First-principles data

Formula & Symmetry & Case & lab value & Method & Remark & Result \\
\hline
niobium(IV) selenide & P-3m1 & with the lattice vectors of NbS2 & - & PBE+D3(BJ) & - & average nearest-neighbour interatomic distance 2.556 Å; avg. NN distance at the Se site (3 neighbors) 2.556 Å \\
CsHgSb & P63/mmc & - & - & DFT (PBEsol) & doubtful & Voigt–Reuss–Hill shear modulus 13.84 GPa; VRH Young's modulus 34.72 GPa; stiffness matrix element C11 62.92 GPa; stiffness matrix element C12 26.93 GPa; stiffness matrix element C13 8.19 GPa; stiffness matrix element C33 26.70 GPa \\
HfTiMoN3 & P3m1 & - & - & DFT-LDA & - & DOS within ~0.2 eV of EF 0.484 states/eV per atom \\
hexagonal tantalum diboride & - & at 2 GPa & TaB2 (AlB2 type, P6/mmm) at ambient pressure: a = 3.098, c = 3.241 Å; TaB2 (P6/mmm) at ambient pressure: density = 12.38 g/cm³ & DFT (PBE) & - & cell parameter a 3.090 Å; lattice parameter c 3.319 Å; density 12.26 g cm⁻³; average nearest-neighbour interatomic distance 2.001 Å; shortest Ta nearest-neighbour distance 2.436 Å; maximum distance from Ta to its first-shell neighbors 2.436 Å \\
W4S7Se & Cm & - & - & DFT (PBE) & doubtful & me* 0.49 m0 \\
ordered In0.5Al0.5P & P-4m2 & [001] axis strained uniaxially by +0.5% & - & DFT (PBEsol) & - & lowest optical-branch frequency at the BZ center (negative for an imaginary mode) 96.74 1/cm; mean electronic dielectric constant ε∞ 9.550 \\
Co3O4 & Fd-3m & -2.25% biaxial strain in the (111) plane, other dimensions held & unstrained Co3O4 (spinel, Fd-3m): ordered moment = 3.4 μB (for Co, neutron diffraction) & DFT (PBEsol) & not the ground state & maximum spin magnetic moment on a single atom 2.230 Bohr magnetons; mean in-plane stress (negative in compression) -13.33 GPa \\
α-elemental tin & Fd-3m & - & volume = 34.19 Å³/atom (diffraction) & DFT (PBEsol) & - & volume 35.0 Å³ per atom \\